Calculated properties

Formula; Space group; Case; measured; Method; Remark; Result
monoclinic NiWO4; P2/c, no. 13; Sb-on-Ni substitution (Sb_Ni), substituted fraction x = 1/4; -; r²SCAN; not the ground state; "length of lattice vector a 4.732 angstrom; cell length b 5.688 angstrom; c-axis lattice parameter 5.015 angstrom; doped-site bond distance d_avg, averaged over the 6 nearest neighbours 2.199 angstrom; atomic volume change ΔΩ/Ω_0 6.072 %"
O′3-type Na3SbCo2O6; -; -; a = 5.356, b = 9.27, c = 5.649 Å (295 K, powder X-ray diffraction, on the paper's own axes); r²SCAN; -; "length of lattice vector a 5.445 angstrom; cell length b 8.993 angstrom; c-axis lattice parameter 5.615 angstrom; crystallographic density D_x 5.143 g/cm3; interaxial angle β in the conventional cell 108.2 deg; minimum interatomic distance 1.998 angstrom"